First-principles data

formula, space group, case, method, remark, result, observed
N3 Sc1 W1, No. 26, -, PBEsol, -, ΔH_f -0.97 eV/atom, -
Sc2In2AlN5, R-3m, -, r2SCAN, -, lattice parameter along the a axis 3.183 Å; unit-cell edge length c 38.67 Å; volumetric mass density 6.117 g/cc; average distance from each atom to its closest neighbor 2.227 Å; distance from indium to the closest atom in its first coordination shell 2.294 Å; longest In–X distance (X = first-shell neighbor) 2.299 Å, -
ScPtIn, P-62m, -, LDA, -, "near-Fermi-level density of states (DOS, window half-width ≈ 0.2 eV) 0.689 states/eV per atom", -
Hf2 Nb1 Te6, No. 162, -, LDA, -, "near-Fermi-level density of states (DOS, window half-width ≈ 0.4 eV) 0.545 states/eV per atom", -
Ir1 Ni4 Zn5, No. 123, -, MACE-MPA-0 (machine-learned potential), -, arithmetic mean of the Voigt and Reuss shear moduli 53.34 GPa; E_Hill 143.0 GPa; single-crystal elastic constant C11 171.7 GPa; single-crystal elastic constant C12 139.8 GPa; single-crystal elastic constant C13 135.3 GPa; single-crystal elastic constant C33 182.5 GPa, -
Ag2 I5 Rb3, No. 71, -, r2SCAN, -, "volumetric mass density 4.603 g/cc; average distance from each atom to its closest neighbor 3.219 Å; lattice parameter along the a axis 4.593 Å; length of lattice vector b 6.348 Å; ⟨d_NN⟩ (Ag site, 5-fold coordination) 2.991 Å", -
Cu1 In3 Ni2, No. 164, -, PET-OMat-S (machine-learned potential), -, arithmetic mean of the Voigt and Reuss shear moduli 28.32 GPa; E_Hill 77.74 GPa; single-crystal elastic constant C11 150.4 GPa; single-crystal elastic constant C12 84.02 GPa; single-crystal elastic constant C13 70.94 GPa; single-crystal elastic constant C33 163.8 GPa, -
Cu1 Ga1 Mg2 Se4, No. 121, +2.4% strain applied along the [110] axis, PBEsol, -, V/N 23.9 Å^3/atom, -
Cd1 Cl3 Na1, No. 221, -, CHGNet 0.3.0 (machine-learned potential), -, lowest zone-center optical phonon frequency (negative if imaginary) -94.44 cm-1, -
Cd2 Cl1 I5 Mn1, No. 8, -, r²SCAN+rVV10, doubtful, harmonic mean of the directional hole effective masses 0.793 m_0, -
Co3 Ga2 Mn1 W2, No. 107, -, PBEsol, -, polycrystalline Poisson's ratio ν (Hill average) 0.305; v_L (polycrystal) 5.471 km s⁻¹; transverse acoustic velocity v_T in polycrystalline form 2.900 km s⁻¹; Debye temperature from elastic constants 418.8 K, -
scheelite-type BaMoO4, -, +1.6% strain applied along the [100] axis, r2SCAN, -, "lowest zone-center optical phonon frequency (negative if imaginary) 77.82 cm-1; orientationally averaged electronic relative permittivity ε_r,∞ 3.370; static refractive index n(0) averaged over directions 1.836", -
Pd1 Rh3, No. 187, -, AM05, -, ΔH_f 0.08 eV/atom, -
ScTaO4, Cmmm, -, HSE06, doubtful: two programs disagree under PBEsol, lowest zone-center optical phonon frequency (negative if imaginary) 20.45 cm-1, -
ZrTi2CuGa2, I4/mmm, -, MACE-MPA-0 (machine-learned potential), -, single-crystal elastic constant C44 74.93 GPa; polycrystalline Poisson's ratio ν (Hill average) 0.309; v_L (polycrystal) 5.244 km s⁻¹; transverse acoustic velocity v_T in polycrystalline form 2.755 km s⁻¹; Debye temperature from elastic constants 361.6 K, -
Hf2PbSiO8, Cmm2, -, BEEF-vdW, -, arithmetic mean of the Voigt and Reuss shear moduli 95.53 GPa; E_Hill 245.1 GPa; polycrystalline Poisson's ratio ν (Hill average) 0.283; v_L (polycrystal) 6.149 km s⁻¹; transverse acoustic velocity v_T in polycrystalline form 3.383 km s⁻¹, -
S3 Sb2, No. 14, "(010) biaxial strain, ε = +0.8%", rVV10, -, "calculated direct gap E_g,dir 1.368 eV", "unstrained S3 Sb2 (Pnma): smallest direct gap = 1.72 eV (single crystal, optical absorption)"
Au2 Ba1 Y1, No. 123, -, MS-B86bl, doubtful, "near-Fermi-level density of states (DOS, window half-width ≈ 0.2 eV) 0.765 states/eV per atom", -
Cu2 Ni1, No. 139, -1.6% strain applied along the [110] axis, r2SCAN, -, "near-Fermi-level density of states (DOS, window half-width ≈ 0.2 eV) 0.593 states/eV per atom; average electron speed at the Fermi level 5.009 10⁵ m/s; strain energy 0.742 meV/atom; uniaxial stress (tension positive) -1.423 GPa", -
Be1 Mn2 O3, No. 44, -, PET-OMat-S (machine-learned potential), not the ground state; without LO-TO splitting, highest phonon wavenumber at q = 0 (without LO–TO splitting) 712 cm-1, -
Mg1 Se5 Zn4, No. 119, "(001) biaxial strain, ε = -4.5%", r2SCAN, -, calculated electronic band gap 2.07 eV, -
RhSn2, Fm-3m, -, SCAN, -, "near-Fermi-level density of states (DOS, window half-width ≈ 0.2 eV) 0.363 states/eV per atom; average electron speed at the Fermi level 8.860 10⁵ m/s", -
cubic Laves phase TaCr2, -, +1% strain applied along the [111] axis, PBEsol, -, V/N 13.5 Å^3/atom, unstrained TaCr2 (P63/mmc): volume = 14.11 Å³/atom (diffraction)
Ge3 Se2 Sn3 Te4, No. 8, at 3 gigapascals, rVV10, -, lowest zone-center optical phonon frequency (negative if imaginary) 43.51 cm-1, -